Within r²SCAN+rVV10, substitutional Co on the Ga site (Co$_{\mathrm{Ga}}$) in TlSe-type InGaTe$_{2}$ (1 of 8 replaced) (remark: doubtful: the moment doesn't fit the electron count, so bands are partly filled on this k-mesh) is found to have a total magnetic moment per cell of 3.019 Bohr magnetons and a maximum spin magnetic moment on a single atom of 2.331 Bohr magnetons.
MgZn$_{2}$SSe$_{2}$ (Cm) was studied in DFT-r2SCAN, where its a-axis length equals 20.75 Å, its lattice parameter b equals 4.011 Å and its c lattice constant equals 6.947 Å.
Within TM, RuAgF6 (P-31c) (remark: doubtful: it includes the strain energy of another functional's geometry) is found to have a heat of formation of -1.62 eV/atom.
Mg$_{4}$In$_{3}$ (P6$_{3}$/m) was studied in DFT-PBEsol, where its volume equals 22.8 Å³ per atom.
Substitutional Mg on the Ti site (Mg$_{\mathrm{Ti}}$) (14-fold site) in Ti$_{2}$Ni (Fd$\bar{3}$m) (1 of 16 replaced) was studied in DFT-HSE06, where its energy of substitution equals 0.37 eV.
Within vdW-DF-C09, the (010) surface of PtNi$_{2}$Cu$_{3}$ (Cm) (3.9 Å thick) (remark: doubtful: it includes the strain energy of another functional's geometry) is found to have a surface energy σ of 2.75 J/m2.
Within DFT-HSE06, the (001) surface of Ba$_{5}$Sb$_{4}$ (Cmce) (4.5 Å thick) is found to have a surface energy σ of 0.43 J/m2.
The (110) surface of CoPt5Cu4 (P4/mmm) (7.7 Å film) was studied in DFT-r2SCAN, where its D(E) averaged from about 0.2 eV below to about 0.2 eV above E$_{F}$ equals 0.707 states/eV per atom, its spin polarization around the Fermi energy equals -16.40 % and its maximum spin magnetic moment on a single atom equals 2.282 Bohr magnetons.
The (010) surface of MgHg2S3 (Imm2) (18.4 Å film) was studied in DFT-r2SCAN, where its surface energy σ equals 0.27 J/m2.
The (110) surface of GaTaO$_{4}$ (I4$_{1}$md) (11.6 Å thick) was studied in DFT-HSE06, where its calculated electronic band gap equals 4.44 eV. Measurements on bulk GaTaO4 (P2/c) find a band gap of 4.61 eV (powder, diffuse reflectance).
Within DFT-HSE06, the (110) surface of La4YSe5 (I4/mmm) (8.9 Å film) is found to have a calculated electronic band gap of 0.00 eV.
Substitutional Pt on the Ta site (Pt$_{\mathrm{Ta}}$) in 1T-TaS$_{2}$ (1 of 9 replaced) was studied in HSE12s+SOC, where its D(E) averaged from about 0.4 eV below to about 0.4 eV above E$_{F}$ equals 0.364 states/eV per atom.
Within DFT-HSE06, the neutral Au vacancy (V$_{\mathrm{Au}}$) (next to 8 Ag and 4 Sn) in Au$_{3}$Ag$_{4}$Sn$_{2}$ (C2/m) (supercell of 36 atoms) is found to have a D(E) averaged from about 0.4 eV below to about 0.4 eV above E$_{F}$ of 0.269 states/eV per atom.
Zn substituting for Ga in Y2GaSi2 (P4/mbm) (1 in 6) was studied in DFT-r2SCAN, where its a-axis length equals 6.941 Å, its c lattice constant equals 4.246 Å, its average bond length at the dopant site (4 nearest neighbors) equals 2.723 Å and its ΔV/V (per-atom volumes) equals -0.562 %.
The (001) surface of orthorhombic YNiO$_{3}$ perovskite (7.7 Å thick) was studied in DFT-HSE06 (remark: doubtful: it includes the strain energy of another functional's geometry), where its surface energy σ equals 1.21 J/m2.
Within DFT-PBEsol, substitutional Mg on the Al site (Mg$_{\mathrm{Al}}$) in NbRu$_{2}$Al (Fm$\bar{3}$m) (1 of 8 replaced) is found to have an energy of substitution of 1.59 eV.
Within PET-OMat-S (machine-learned potential), Mg$_{3}$Zn$_{4}$Se$_{7}$ (R3m) is found to have a bulk elastic modulus of 50 GPa.
Within HSEsol, Li substituting for Mg in Mg2Cu3Ge (P63/mmc) (1 in 12) is found to have a D(E) averaged from about 0.4 eV below to about 0.4 eV above E$_{F}$ of 0.165 states/eV per atom.
Within rev-vdW-DF2, a neutral Te vacancy in Ag3Te (Pm-3m) (32-atom cell, Ag-rich) (remark: doubtful: it includes the strain energy of another functional's geometry) is found to have a ΔE$_{f}$ of 1.19 eV.
Within BEEF-vdW, the (010) surface of LaCo$_{2}$Ga$_{5}$ (Immm) (13.7 Å thick) is found to have a calculated electronic band gap of 0.00 eV.
Within N12, the (110) surface of Sc$_{3}$Ru$_{2}$Ga (P4/mmm) (9.1 Å thick) is found to have a work function Φ of 3.69 eV.
Within N12, the (100) surface of YAgS2 (P2/m) (19.4 Å film) is found to have an ionization energy of 4.80 eV.
Within revTPSS, Mo2STeSe2 (Pm) is found to have a D(E) averaged from about 0.4 eV below to about 0.4 eV above E$_{F}$ of 0.326 states/eV per atom.
Within DFT (LDA), substitutional Cu on the Ag site (Cu$_{\mathrm{Ag}}$) in Ag$_{2}$V$_{3}$S$_{6}$Te (P$\bar{6}$2m) (1 of 6 replaced) is found to have a D(E) averaged from about 0.4 eV below to about 0.4 eV above E$_{F}$ of 0.457 states/eV per atom.